First-principles data

Compound & Symmetry & Case & Method & Remark & Result & expt. \\
\hline
wurtzite Si0.5Ge0.5 & P63mc, #186 & - & r²SCAN & - & calculated band gap 0.65 eV & Si0.5Ge0.5 (alloy, amorphous): optical gap = 1.43 eV (film, hydrogenated a-Si,Ge:H, about 50 at.% Ge, magnetron sputtered, Tauc plot) \\
ZrSiC2 & R3m, #160 & -0.8% axial strain in the [0001] direction & rSCAN & - & mean electron effective mass 0.50 m_e & - \\
ordered Mg0.375Zn0.625O & P3m1, #156 & ordering with P3m1 symmetry, 25% of pairs unlike & PBE & doubtful: it includes the strain energy of another functional's geometry & energy relative to the P3m1 order with 38% unlike pairs 1.860 meV/atom & - \\
Na5PF2 & P4/mmm, #123 & external pressure of 12 GPa & LDA & - & volume 14.4 Å³/atom & - \\
copper antimony ditelluride & R3m, #160 & - & PBE+D3(BJ) & - & density of states within about 0.2 eV of the Fermi level 0.372 states/eV per atom; mean Fermi velocity 3.604 10⁵ m/s & - \\
InAg4Ge & P-6m2, #187 & - & PET-MAD-S 1.6 (machine-learned potential) & - & lowest optical phonon at the zone centre (negative if imaginary) -42.05 cm⁻¹ & - \\
yttrium niobate & P21, #4 & -3% equibiaxial strain in (001), other strain components zero & TPSS & - & hole mass (harmonic mean over directions) 2.361 m_e; energy relative to the unstrained cell 29.94 meV/atom; mean in-plane stress, positive in tension -13.54 GPa & - \\
lithium thiophosphate & I-42m, #121 & (110)-plane biaxial strain: +0.75% & PBE & - & strain normal to the (110) plane -0.679 % & - \\
PbCuPd2 & P-6m2, #187 & external pressure of 4 GPa & CHGNet 0.3.0 (machine-learned potential) & - & volume 17.0 Å³/atom & - \\
Zn3S2Se & C222, #21 & +1.2% axial strain in the [010] direction & PBE & - & longest distance from S to its first shell of neighbours 2.423 Å; mean transverse strain -0.318 % & - \\
AgCu4 & C2/m & - & PBEsol & - & volume 12.5 Å³/atom & - \\
ordered SrHf0.5Ti0.5O3 & I4/m, #87 & (001)-plane biaxial strain: -1% & PBEsol & - & volume 12.5 Å³/atom & - \\
ordered Zr0.5Ti0.5N & R-3m, #166 & - & PW91 & - & calculated band gap 0.00 eV & - \\
W3Mo & P2/m & -0.75% uniaxial strain along [100] & LDA & doubtful & energy relative to the unstrained cell 1.143 meV/atom & - \\
CuGe3Te4 & Cmmm, #65 & - & MACE-MPA-0 (machine-learned potential) & without LO-TO splitting & highest zone-center phonon frequency 163 cm-1 & - \\
ordered Ge0.25Si0.75 & P3m1, #156 & +0.8% axial strain in the [0001] direction & GFN1-xTB (tight binding) & - & lowest optical phonon at the zone centre (negative if imaginary) 78.61 cm⁻¹ & - \\
chalcopyrite silver thiogallate & I-42d, #122 & external pressure of 4 GPa & PBEsol & doubtful & mean electronic relative permittivity 7.525; long-wavelength refractive index (mean over directions) 2.743 & AgGaS2 (chalcopyrite, I-42d) at ambient pressure: electronic permittivity = 5.7, refractive index = 2.4 \\
nitratine (sodium nitrate) & R-3c, #167 & -1% axial strain in the [11-20] direction & r²SCAN & - & mean transverse strain 0.397 % & - \\
tetragonal zirconium dioxide & - & +1.2% axial strain in the [110] direction & HSE06 & - & calculated smallest direct gap 5.726 eV & ZrO2 (tetragonal, P42/nmc): smallest direct gap = 5.87 eV (film, nanostructure, 5 nm layers in Al2O3 nanolaminate, Al2O3 absorption subtracted, optical transmission and reflection) \\
Y2Sc2AlN5 & Cm & - & PBEsol & - & hole mass (harmonic mean over directions) 0.553 m_e & - \\
Fe2Sr3O5 & Immm, #71 & (001)-plane biaxial strain: -1% & LDA & doubtful & net magnetic moment 0.50 μB/atom & - \\
MgZnSiGeO6 & R3 & +1.5% biaxial strain in the (0001) plane & PBE & - & energy relative to the unstrained cell 6.253 meV/atom; mean in-plane stress, positive in tension 6.727 GPa & - \\
L12 Pd3Pt & Pm-3m & - & rev-vdW-DF2 & doubtful & mean Fermi velocity 2.540 10⁵ m/s & - \\
ordered W0.25Mo0.75O2 & P2/m, #10 & - & WC & - & calculated band gap 0.00 eV & - \\
FeMg3Te4 & P-4m2, #115 & +3.6% equibiaxial strain in (110), other strain components zero & MACE-MPA-0 (machine-learned potential) & - & energy relative to the unstrained cell 22.04 meV/atom; mean in-plane stress, positive in tension 2.787 GPa & - \\
EuNi2Cd9 & P6/mmm & - & PBE+U & - & lattice constant a 8.956 Å; lattice constant c 3.852 Å & - \\
ordered GaTe0.5Se0.5 & R3m, #160 & - & PET-OMat-S+D3(BJ) (machine-learned potential) & without LO-TO splitting & highest zone-center phonon frequency 284 cm-1 & - \\
bismuth tellurochloride & P63mc, #186 & -0.75% axial strain in the [0001] direction & HSEsol & - & calculated smallest direct gap 1.691 eV & unstrained BiTeCl (polar hexagonal layered, P63mc): band gap = 0.7 eV (optical spectroscopy) \\
ReWTe4 & P21/m, #11 & external pressure of 6 GPa & PBE+D3(BJ) & - & lattice constant a 6.183 Å; lattice constant b 3.389 Å; lattice constant c 12.88 Å; density 10.90 g/cm³; mean distance to the nearest neighbour 2.686 Å; mean distance from the Te site to its 3 nearest neighbours 2.711 Å & - \\
Al3Sb2Bi & I-4m2, #119 & - & optB88-vdW & without LO-TO splitting & highest zone-center phonon frequency 319 cm-1 & - \\
ordered Mg0.5Cd0.5S & P3m1, #156 & - & LDA & - & lowest optical phonon at the zone centre (negative if imaginary) 54.88 cm⁻¹ & - \\
PtCu2Al & P2/m & - & PBE & - & mean distance from the Pt site to its 12 nearest neighbours 2.684 Å & - \\